Crystal & Symmetry & System & Method & Remark & Result & measured \\
\hline
HfPtS4 & P2/m & - & rVV10 & - & isotropic shear modulus μ (Hill approximation) 22.65 GPa; Hill Young's modulus E_H 57.49 GPa; polycrystalline Poisson's ratio ν (Hill average) 0.269 & - \\
HfTeO4 & Cmmm, no. 65 & - & MACE-MPA-0+D3(BJ) (machine-learned potential) & - & isotropic shear modulus μ (Hill approximation) 59.51 GPa; Hill Young's modulus E_H 161.1 GPa; polycrystalline Poisson's ratio ν (Hill average) 0.354; polycrystalline longitudinal sound velocity 5.880 km s⁻¹; transverse elastic wave velocity in the polycrystal 2.798 km s⁻¹; θ_D from elastic constants 393.8 K & - \\
Mg3Cd4HgTe8 & Pm, no. 6 & - & MACE-MPA-0 (machine-learned potential) & - & isotropic shear modulus μ (Hill approximation) 12.25 GPa; Hill Young's modulus E_H 32.75 GPa; polycrystalline Poisson's ratio ν (Hill average) 0.337; polycrystalline longitudinal sound velocity 3.155 km s⁻¹; transverse elastic wave velocity in the polycrystal 1.563 km s⁻¹; θ_D from elastic constants 158.0 K & - \\
NbMnFe4 & P-6m2, no. 187 & - & PET-OMat-S (machine-learned potential) & - & isotropic shear modulus μ (Hill approximation) 62.18 GPa; Hill Young's modulus E_H 156.1 GPa; stiffness matrix element C11 195.6 GPa; stiffness matrix element C12 56.05 GPa; stiffness matrix element C13 57.79 GPa; stiffness matrix element C33 224.0 GPa & - \\
diamond-cubic Ge & Fd-3m & - & PET-MAD-S 1.6 (machine-learned potential) & - & isotropic shear modulus μ (Hill approximation) 35.91 GPa; Hill Young's modulus E_H 89.78 GPa; energy relative to the lonsdaleite phase -16.62 meV atom⁻¹; polycrystalline Poisson's ratio ν (Hill average) 0.250; Vickers hardness (empirical model) 5.423 GPa; polycrystalline longitudinal sound velocity 4.533 km s⁻¹ & shear modulus = 52 GPa (300 K), Young's modulus = 131.7 GPa (298 K), Poisson's ratio = 0.278 (close to -s12/s11, cube-axis value), Knoop hardness = 780 kgf/mm², or 7.65 GPa (diamond, 300 K), longitudinal speed of sound = 5400 m/s (low frequency) \\
CoGe & Pm-3m, no. 221 & - & SevenNet-0 (machine-learned potential) & - & isotropic shear modulus μ (Hill approximation) 18.98 GPa; Hill Young's modulus E_H 55.04 GPa; energy difference ΔE with respect to the P213 phase 180.5 meV atom⁻¹ & - \\
Ca3SnS & Pm-3m, no. 221 & constrained to the Ca3GeS lattice & PBE & - & isotropic shear modulus μ (Hill approximation) 30.69 GPa; Hill Young's modulus E_H 74.82 GPa; stiffness matrix element C11 111.5 GPa; stiffness matrix element C12 10.83 GPa; stiffness matrix element C44 21.78 GPa & - \\
InGaNAs & Cm & - & PET-MAD-S 1.6 (machine-learned potential) & - & isotropic shear modulus μ (Hill approximation) 39.82 GPa; Hill Young's modulus E_H 103.8 GPa; polycrystalline Poisson's ratio ν (Hill average) 0.304; Vickers hardness (empirical model) 6.012 GPa; polycrystalline longitudinal sound velocity 4.858 km s⁻¹; transverse elastic wave velocity in the polycrystal 2.580 km s⁻¹ & - \\
ScGaAl2O6 & P-3m1, no. 164 & - & MACE-MPA-0 (machine-learned potential) & - & isotropic shear modulus μ (Hill approximation) 96.97 GPa; Hill Young's modulus E_H 249.2 GPa; stiffness matrix element C11 310.4 GPa; stiffness matrix element C12 156.2 GPa; stiffness matrix element C13 126.9 GPa; stiffness matrix element C33 300.4 GPa & - \\
Pb2YInSe5 & Cmc21, no. 36 & - & MACE-MPA-0 (machine-learned potential) & - & isotropic shear modulus μ (Hill approximation) 12.65 GPa; Hill Young's modulus E_H 30.36 GPa; polycrystalline Poisson's ratio ν (Hill average) 0.200; polycrystalline longitudinal sound velocity 2.318 km s⁻¹; transverse elastic wave velocity in the polycrystal 1.420 km s⁻¹; θ_D from elastic constants 150.6 K & - \\
Cu3TaAs2I2 & Cmm2 & - & PET-MAD-S 1.6 (machine-learned potential) & - & isotropic shear modulus μ (Hill approximation) 18.39 GPa; Hill Young's modulus E_H 45.38 GPa; polycrystalline Poisson's ratio ν (Hill average) 0.234; polycrystalline longitudinal sound velocity 2.890 km s⁻¹; transverse elastic wave velocity in the polycrystal 1.703 km s⁻¹; θ_D from elastic constants 191.2 K & - \\
rhombohedral BN & - & - & GFN1-xTB (tight binding) & - & isotropic shear modulus μ (Hill approximation) 78.85 GPa; Hill Young's modulus E_H 195.7 GPa; stiffness matrix element C11 838.8 GPa; stiffness matrix element C12 238.8 GPa; stiffness matrix element C13 1.22 GPa & BN (hexagonal, P63/mmc): Young's modulus = 84 GPa (ceramic); BN (zincblende, F-43m): shear modulus = 399 GPa (single crystal, Brillouin scattering) \\
ZrSnS4 & P2/m, no. 10 & - & PET-OMAD-S+D3(BJ) (machine-learned potential) & - & isotropic shear modulus μ (Hill approximation) 25.75 GPa; Hill Young's modulus E_H 64.34 GPa; polycrystalline Poisson's ratio ν (Hill average) 0.249 & - \\
In3As2Sb & I-4m2 & - & PBE+D4 & doubtful & isotropic shear modulus μ (Hill approximation) 21.78 GPa; Hill Young's modulus E_H 56.96 GPa; stiffness matrix element C11 83.08 GPa; stiffness matrix element C12 26.08 GPa; stiffness matrix element C13 39.44 GPa; stiffness matrix element C33 68.44 GPa & - \\
Pb6S5Se & P2/m, no. 10 & - & SevenNet-0 (machine-learned potential) & - & isotropic shear modulus μ (Hill approximation) 22.21 GPa; Hill Young's modulus E_H 57.77 GPa; polycrystalline Poisson's ratio ν (Hill average) 0.301; polycrystalline longitudinal sound velocity 3.238 km s⁻¹; transverse elastic wave velocity in the polycrystal 1.729 km s⁻¹; θ_D from elastic constants 190.2 K & - \\
zinc-blende GaN & F-43m, no. 216 & - & GFN1-xTB (tight binding) & - & isotropic shear modulus μ (Hill approximation) 54.43 GPa; Hill Young's modulus E_H 137.6 GPa & GaN (F-43m): Young's modulus = 293 GPa (film, Berkovich nanoindentation); GaN (wurtzite, P63mc): shear modulus = 121 GPa (single crystal, indentation) \\
FeScO3 & R32, no. 155 & - & rigid-ion Morse (force field) & not the ground state & isotropic shear modulus μ (Hill approximation) 103.1 GPa; Hill Young's modulus E_H 267.6 GPa; stiffness matrix element C11 360.6 GPa; stiffness matrix element C12 162.3 GPa; stiffness matrix element C13 156.3 GPa; stiffness matrix element C33 322.8 GPa & - \\
HfZrGe2O8 & I-4, no. 82 & - & PBEsol & - & isotropic shear modulus μ (Hill approximation) 93.65 GPa; Hill Young's modulus E_H 247.0 GPa; stiffness matrix element C11 415.2 GPa; stiffness matrix element C12 175.7 GPa; stiffness matrix element C13 138.6 GPa & - \\
ScGa3O6 & P-3m1, no. 164 & - & MACE-MPA-0 (machine-learned potential) & - & isotropic shear modulus μ (Hill approximation) 75.53 GPa; Hill Young's modulus E_H 197.9 GPa; stiffness matrix element C11 275.2 GPa; stiffness matrix element C12 160.4 GPa; stiffness matrix element C13 110.2 GPa; stiffness matrix element C33 258.7 GPa & - \\
TaHg3 & Pm-3m, no. 221 & - & PBE & - & isotropic shear modulus μ (Hill approximation) 39.57 GPa; Hill Young's modulus E_H 106.0 GPa; stiffness matrix element C11 146.9 GPa; stiffness matrix element C12 91.78 GPa; stiffness matrix element C44 50.43 GPa; polycrystalline Poisson's ratio ν (Hill average) 0.340 & - \\
Sc2AlInN4 & Imma, no. 74 & Imma ordered phase, 62% dissimilar pairs & PET-MAD-S 1.6 (machine-learned potential) & - & isotropic shear modulus μ (Hill approximation) 143.8 GPa; Hill Young's modulus E_H 350.4 GPa; highest Γ-point phonon frequency of the simulation cell 708.0 cm^-1; configurational energy (P2/m ordering taken as zero) 17.48 meV atom⁻¹ & - \\
Si4Ge3C & P-43m, no. 215 & - & PBEsol & - & isotropic shear modulus μ (Hill approximation) 61.32 GPa; Hill Young's modulus E_H 151.4 GPa; stiffness matrix element C11 156.1 GPa; stiffness matrix element C12 64.56 GPa; stiffness matrix element C44 74.58 GPa & - \\
LiNbO3-type MgTiO3 & - & - & rigid-ion Morse (force field) & - & isotropic shear modulus μ (Hill approximation) 103.8 GPa; Hill Young's modulus E_H 264.4 GPa; stiffness matrix element C11 344.9 GPa; stiffness matrix element C12 127.1 GPa; stiffness matrix element C13 119.4 GPa; stiffness matrix element C33 333.3 GPa & - \\
ZnTe & P6422 & - & PBEsol & - & isotropic shear modulus μ (Hill approximation) 29.24 GPa; Hill Young's modulus E_H 74.84 GPa; energy difference ΔE with respect to the zincblende phase 127.5 meV atom⁻¹; polycrystalline Poisson's ratio ν (Hill average) 0.280; polycrystalline longitudinal sound velocity 3.860 km s⁻¹ & ZnTe (F-43m): shear modulus = 23.5 GPa, Young's modulus = 61.1 GPa, Poisson's ratio = 0.3, longitudinal speed of sound = 3.8 km/s (298 K) \\
TlCl & Fm-3m, no. 225 & - & PET-OMat-S (machine-learned potential) & - & isotropic shear modulus μ (Hill approximation) 7.04 GPa; Hill Young's modulus E_H 18.82 GPa; stiffness matrix element C11 38.30 GPa; stiffness matrix element C12 9.68 GPa; stiffness matrix element C44 4.19 GPa; polycrystalline Poisson's ratio ν (Hill average) 0.337 & TlCl (Pm-3m): shear modulus = 9.3 GPa, Young's modulus = 25 GPa, Poisson's ratio = 0.33 \\
Sr2TlAsI2 & P-6m2, no. 187 & - & PET-MAD-S 1.6 (machine-learned potential) & - & isotropic shear modulus μ (Hill approximation) 10.77 GPa; Hill Young's modulus E_H 28.31 GPa; stiffness matrix element C11 35.66 GPa; stiffness matrix element C12 21.88 GPa; stiffness matrix element C13 16.44 GPa; stiffness matrix element C33 48.96 GPa & - \\
SiGe & P63/mmc, no. 194 & - & MACE-MPA-0 (machine-learned potential) & - & isotropic shear modulus μ (Hill approximation) 21.51 GPa; Hill Young's modulus E_H 59.01 GPa; energy difference ΔE with respect to the P-6m2 phase 339.3 meV atom⁻¹; polycrystalline Poisson's ratio ν (Hill average) 0.372; polycrystalline longitudinal sound velocity 4.810 km s⁻¹; transverse elastic wave velocity in the polycrystal 2.174 km s⁻¹ & - \\
YSc2N3 & Immm, no. 71 & - & PBEsol & - & isotropic shear modulus μ (Hill approximation) 145.7 GPa; Hill Young's modulus E_H 349.7 GPa; polycrystalline Poisson's ratio ν (Hill average) 0.200; polycrystalline longitudinal sound velocity 8.826 km s⁻¹; transverse elastic wave velocity in the polycrystal 5.405 km s⁻¹; θ_D from elastic constants 770.6 K & - \\
Bh CoPt & P-6m2 & - & MACE-MPA-0 (machine-learned potential) & - & isotropic shear modulus μ (Hill approximation) 93.84 GPa; Hill Young's modulus E_H 248.0 GPa; stiffness matrix element C11 390.5 GPa; stiffness matrix element C12 191.2 GPa; stiffness matrix element C13 142.4 GPa; stiffness matrix element C33 357.2 GPa & CoPt (phase not stated): Young's modulus = 196.13 GPa (tempered after quenching, partly ordered) \\
ZrHfPb2 & Pmma, no. 51 & - & PET-OMat-S (machine-learned potential) & - & isotropic shear modulus μ (Hill approximation) 25.00 GPa; Hill Young's modulus E_H 68.19 GPa; highest Γ-point phonon frequency of the simulation cell 187.9 cm^-1; polycrystalline Poisson's ratio ν (Hill average) 0.364; polycrystalline longitudinal sound velocity 3.145 km s⁻¹; transverse elastic wave velocity in the polycrystal 1.456 km s⁻¹ & - \\
Fe6Co & C2/m, no. 12 & - & PET-OMat-S (machine-learned potential) & - & isotropic shear modulus μ (Hill approximation) 84.09 GPa; Hill Young's modulus E_H 210.9 GPa; polycrystalline Poisson's ratio ν (Hill average) 0.254; polycrystalline longitudinal sound velocity 5.598 km s⁻¹; transverse elastic wave velocity in the polycrystal 3.214 km s⁻¹; θ_D from elastic constants 471.1 K & - \\
monoclinic HfO2 & P21/c & - & SevenNet-l3i5+D3(BJ) (machine-learned potential) & - & isotropic shear modulus μ (Hill approximation) 95.04 GPa; Hill Young's modulus E_H 243.4 GPa; energy difference ΔE with respect to the Pca21 phase -18.86 meV atom⁻¹; polycrystalline Poisson's ratio ν (Hill average) 0.280; polycrystalline longitudinal sound velocity 5.540 km s⁻¹; transverse elastic wave velocity in the polycrystal 3.061 km s⁻¹ & shear modulus = 109.2 GPa (powder, sonic resonance at room temperature), Young's modulus = 246 GPa (monoclinic, ceramic, 298 K); HfO2 (phase not stated): Poisson's ratio = 0.2 \\